Within an optimally tuned hybrid with spin-orbit coupling, rhombohedral Na₂CdZnF₆ in #146 is found to have a calculated band gap of 9.5 eV. tetragonal NaAu₄Cd₂ in #139 was studied in DFT-PBEsol, where its phonon-limited resistivity at 300 K along the best direction equals 8.18 μΩ cm, its ratio of the highest to the lowest resistivity by direction equals 1.04, its phonon-limited resistivity at 77 K by Ziman's formula equals 1.83 μΩ cm, its rise of the phonon-limited resistivity with temperature at 300 K equals 0.34 % per K, its Drude lifetime of the electrons at 300 K equals 18.2 fs and its plasma energy in PBEsol equals 5.70 eV. hexagonal BaZnPb in #194 was studied in DFT-r2SCAN, where its volume equals 33 Å³/atom. In the lab, it shows a volume of 32.34 Å³/atom (diffraction). trigonal BaTaO₂N in #144 was studied in at 0 K, r2SCAN, where its largest clamped Pockels coefficient r equals 80.72 pm/V, its clamped n³r over the permittivity along the field in the best direction equals 8.78 pm/V and its largest clamped n³r equals 1383.5 pm/V. Within DFT-r2SCAN, Na3LuF6 in R3 is found to have an electronic permittivity of 1.93. Within DFT-PBEsol, tetragonal Mg₂TiRu₂ in #139 (wavelength: 633, thickness: 10) is found to have a yellowness b* of 6, a chroma C* of 7, a share of sunlight that a flat surface absorbs of 40 %, a transmittance of daylight through a film 10 nm thick of 17 %, a width of the hyperbolic range of photon energy of 0.00 eV and a contrast of the reflectance between polarisations at 633 nm of 4 points. Zn4SbPI2 in Pc was studied in r2SCAN+rVV10, where its energy of formation equals -0.3 eV/atom. Within DFT-r2SCAN, AgGaGeSe4 in I-4 is found to have an energy of formation of -0.4 eV/atom. Within DFT-r2SCAN, tetragonal MgPdCuBe in #129 is found to have a phonon-limited resistivity at 300 K along the best direction in r2SCAN of 6.98 μΩ cm, a ratio of the highest to the lowest resistivity by direction in r2SCAN of 1.05, a phonon-limited resistivity at 77 K by Ziman's formula in r2SCAN of 1.14 μΩ cm, a rise of the phonon-limited resistivity with temperature at 300 K in r2SCAN of 0.377 % per K, a Drude lifetime of the electrons at 300 K in r2SCAN of 10.9 fs and a plasma energy in r2SCAN of 7.97 eV. hexagonal Ti₆RuBi₂ in #189 was studied in DFT-r2SCAN, where its largest atomic moment equals 0.50 μB, its magnetisation equals 0.00 T, its size of the spin polarisation at Fermi level equals 0.0 % and its lead of parallel spins over the best other order equals -5 meV per magnetic atom. hexagonal BaPd₃Ga₂ in #191 was studied in DFT-r2SCAN, where its energy of formation equals -0.8 eV/atom. orthorhombic Ca₂Pd₂Cd in #71 was studied in DFT-PBEsol, where its resistivity at 300 K of a square wire 8 nm wide equals 14.4 μΩ cm. monoclinic CuMgS₄ in #14 was studied in r2SCAN, from the optical spectrum, where its plasma energy of the free electrons equals 3.06 eV. AgHg2AsBr2 in I-42d was studied in r2SCAN+rVV10, where its volume equals 30 Å³/atom. Within PBE0, Y2(CO3)2(SO4) in C2 is found to have a band gap by PBE0 of 8.11 eV. orthorhombic Na₂CuSb in #63 (temperature: 600, doping: 19) was studied in a relaxation time of 10 fs in r2SCAN, where its peak power factor with electrons at 600 K for 10 fs equals 24.1 μW/(cm K²) and its peak power factor with holes at 600 K for 10 fs equals 36.6 μW/(cm K²).